DFT results

| formula | space group | system | method | remark | result | measured |
|---|---|---|---|---|---|---|
| Ti₃Mo₃Ge₂Si | P6̄2m | -2% [0001] uniaxial strain | r2SCAN | - | atomic volume 15.3 Å³ per atom | - |
| In₂Ga₄AsN₃Sb₂ | P1 | - | PBEsol | doubtful: it relaxed to a cell whose proportions differ from the given one's by over 8% | atomic volume 19.2 Å³ per atom | - |
| BaCaZnTe3 | Cmcm | - | PBEsol | - | E_f -1.27 eV/atom | - |
| MgSn₂O₃ | Pmm2 | - | PBEsol | - | atomic volume 17.6 Å³ per atom | - |
| TaAs | I41md | +3% shear strain between [001] and [110] | PBEsol | - | min. optical phonon freq. at Γ (imag. as negative) 125.5 cm^-1 | - |
| AlGa₂PAs₂ | I4̄m2 | - | AM05 | - | calculated E_g^dir 1.305 eV | - |
| Mo4WRu | P4/mmm | - | HSE06 | - | calculated band gap 0.00 eV | - |
| WNi₂Pd₂ | Cm | - | PBEsol | - | isotropic aggregate V_P 5.329 km/s; transverse sound velocity v_t of the polycrystalline aggregate 2.659 km/s; elastic-constant Debye temperature T_D 377.7 K | - |
| SrAgSi₃ | I4mm | +2.4% biaxial (110) strain at constant perpendicular cell length | r2SCAN | without LO-TO splitting | highest Γ-point phonon frequency 334 cm^-1 | - |
| Mg4ZnSe5 | I-4m2 | - | mBJ | - | conduction-band effective mass 0.26 mₑ | - |
| PbB₂ZrO₆ | R3̄ | - | HSE06+BSE | - | E_B of the lowest-lying direct exciton 0.825 eV; E_X (lowest bright state) 4.799 eV; refractive index n at 589 nm with electron-hole interaction 2.088 | - |
| TiPtNiZn | I4̄m2 | - | PBEsol | doubtful | electrical resistivity at 300 K 51.3 micro-ohm cm | - |
| ZrNiZnAl | P3̄m1 | in the unit cell of ZrNiAuAl | r2SCAN | - | phonon-induced electrical resistivity parallel to the basal plane at 300 K 99.32 micro-ohm cm; 300 K lattice-scattering resistivity along c 89.48 micro-ohm cm; λ_ep 0.611; electron mean free path (EMFP) at 300 K 3.722 nm | - |
| stannite Ag₂CdSnSe₄ | - | +4.5% biaxial (110) strain at constant perpendicular cell length | HSE06 | - | calculated band gap 0.64 eV | - |
| CuNb₂Sb₃ | P4̄m2 | -0.75% [001] uniaxial strain | PBEsol | - | atomic volume 19.2 Å³ per atom | - |
| Rb₃KS₂ | P4̄m2 | - | BLYP | - | shear modulus (VRH average) 7.20 GPa; Hill Young's modulus E_H 18.55 GPa; stiffness matrix element C11 23.79 GPa; stiffness matrix element C12 12.32 GPa; stiffness matrix element C13 7.70 GPa; stiffness matrix element C33 28.37 GPa | - |
| TaRhPb | F4̄3m | - | LDA | - | conduction-band effective mass 0.26 mₑ | - |
| Hf₂SnSSe₅ | P3m1 | +2.4% [112̄0] uniaxial strain | PET-OMAD-S+D3(BJ) (machine-learned potential) | without LO-TO splitting | highest Γ-point phonon frequency 289 cm^-1 | - |
| PdAuIn₂ | P3̄m1 | +3% biaxial (0001) strain at constant perpendicular cell length | r2SCAN | - | min. optical phonon freq. at Γ (imag. as negative) 71.56 cm^-1 | - |
| AlGa | Cm | - | r2SCAN | - | atomic volume 22.1 Å³ per atom | - |
| TiTaV₂Ge₂ | P4mm | - | LAK | - | E_f -0.50 eV/atom | - |
| boron nitride (BN) | F4̄3m | shear strain of +2.25% between the [110] and [001] directions | LDA | - | min. optical phonon freq. at Γ (imag. as negative) 1047 cm^-1 | - |
| BaSrLu2Se6 | Cm | - | MACE-MPA-0+D3(BJ) (machine-learned potential) | - | bulk elastic modulus 30 GPa | - |
| In₄Al₂P₃Sb₃ | P3m1 | -0.8% [112̄0] uniaxial strain | MACE-MPA-0 (machine-learned potential) | - | atomic volume 29.0 Å³ per atom | - |
| LiSr₂LaSe₄ | P2/m | - | LDA | - | calculated band gap 1.27 eV | - |
| RhIn2 | Cmc21 | -1.5% uniaxial strain along [001] | r2SCAN | - | min. optical phonon freq. at Γ (imag. as negative) 31.45 cm^-1 | - |
| SrAg₂Se₂ | P3̄m1 | - | PET-OMAD-S (machine-learned potential) | - | atomic volume 23.7 Å³ per atom | - |
| CsCl-type RhMn | - | - | MS2 | - | atomic volume 13.7 Å³ per atom | volume = 14.10 Å³/atom (diffraction) |
| Ga₄AlBN₆ | R3 | +1% [0001] uniaxial strain | r2SCAN | - | strain energy per atom 1.216 meV per atom; uniaxial stress (tension positive) 3.839 GPa | - |
| 2H-vanadium ditelluride | - | - | PBEsol+DMFT | - | largest lasting magnetic moment of any d shell in the paramagnetic regime 0.818 Bohr magnetons; maximum instantaneous local moment of a d shell 2.026 Bohr magnetons; quasiparticle mass enhancement 1/Z 1.907 | - |
| AgHg2GaS4 | I-42m | - | PET-OMat-S (machine-learned potential) | - | shear modulus (VRH average) 17.83 GPa; Hill Young's modulus E_H 48.16 GPa; stiffness matrix element C11 68.25 GPa; stiffness matrix element C12 47.22 GPa; stiffness matrix element C13 46.78 GPa; stiffness matrix element C33 65.83 GPa | - |
| InGaSe₂Te | Cm | - | PET-OMat-S+D3(BJ) (machine-learned potential) | - | E_f -0.40 eV/atom | - |